Simulation summary

| crystal | space group | case | theory | remark | result | measured |
|---|---|---|---|---|---|---|
| V5Mn4Fe2 | P4/mmm | (001) surface | r²SCAN | - | E_surf 2.8 J/m² | - |
| CaMg₇ScSn | Cmcm | - | r²SCAN | - | volume per atom 24 Å³ per atom | - |
| O₂₈ReS₄Sb₅ | P1̄ | - | r²SCAN | - | density ρ 4.79 g/cm³; E_hull (compound itself excluded from the hull) -8 meV atom⁻¹; energy of cohesion 4.28 eV/atom | - |
| Al₃Ba₃O₁₄Si₂Ta | P321 | interstitial H atom | r2SCAN, against HSE06's band edges | - | donor ionisation energy (EC − ED) 1.99 eV; EA − EV 4.15 eV; deepest defect transition level, from the nearer of the VBM and CBM 1.99 eV; ΔE_form(H_i, q = +1, EF = E_VBM) for a H₂ gas reservoir -2.06 eV | - |
| SiO2 | C2/m | - | r²SCAN | - | volume per atom 14 Å³ per atom | SiO2 (P3221): volume = 12.55 Å³/atom (diffraction) |
| Ca₂Cl₂F₄N₆Th₅ | R3̄m | - | r2SCAN+rVV10 | - | net magnetic moment μ 0.0 Bohr magnetons per atom | - |
| V6CN | P1 | - | r²SCAN | - | volume per atom 11 Å³ per atom | - |
| Lu₂MgS₄ | Fd3̄m | - | HSEsol | - | net magnetic moment μ 0.0 Bohr magnetons per atom | - |
| GaGe₄Nb₅Rh₅ | I4̄ | - | r²SCAN | - | density ρ 8.47 g/cm³; E_hull (compound itself excluded from the hull) 60 meV atom⁻¹; energy of cohesion 5.77 eV/atom; density of states at the Fermi level 0.63 per eV per atom | - |
| Mn2TiO6 | Pnnm | - | r²SCAN | - | maximum local moment m_max 2.44 μB; μ_0M_s 0.00 T; min(E_non-FM) − EFM -39 meV per magnetic atom | - |
| Y17Zr2N21 | Pmmm | - | r²SCAN | - | net magnetic moment μ 0.0 Bohr magnetons per atom | - |
| W2B | I4/mcm | (001) surface | r²SCAN | - | WF 5.0 eV | - |
| anatase (titanium dioxide) | - | O vacancy | a hydrogen-like model (on r2SCAN's band mass) | a hydrogen-like estimate | HSE06-calculated depth of the deepest anion vacancy defect level, measured from the nearer of the VBM and CBM 0.02 eV; HSE06 donor ionization energy 0.00 eV | - |
| K3Pd8Hg | P63/mmc | (10-12) surface | r²SCAN | - | E_surf 0.9 J/m² | - |
| WSi₂ (tungsten disilicide) | C2/c | - | r²SCAN | - | net magnetic moment μ 0.0 Bohr magnetons per atom | - |
| Ga₁₂O₁₇ | C2/m | - | r²SCAN | - | density ρ 5.89 g/cm³; E_hull (compound itself excluded from the hull) 31 meV atom⁻¹; energy of cohesion 4.85 eV/atom | - |